Calculations on Ca2Pt2Cd (space group Immm) with r2SCAN yield a ΔH_f of -0.89 eV/atom.
With HSE06, we obtain for Ca2MgH6 (space group P-3m1) a volumetric mass density of 1.963 g cm⁻³, a mean nearest-neighbour distance of 2.017 Å, a cell parameter a of 5.282 Å, a unit-cell parameter c of 3.868 Å and an average nearest-neighbor distance around Ca (CN = 12) of 2.511 Å.
With GFN1-xTB (tight binding), we obtain for WSe2 (tungsten diselenide) (space group R-3m) a volume per atom of 17.9 A^3/atom. In the lab, WSe2 (P63/mmc) shows a volume of 20.26 Å³/atom (diffraction).
With PET-OMat-S+D3(BJ) (machine-learned potential), we obtain for Cs2LuScTe4 (space group R-3m) (1 + 1 superlattice) a bulk modulus of 31 GPa.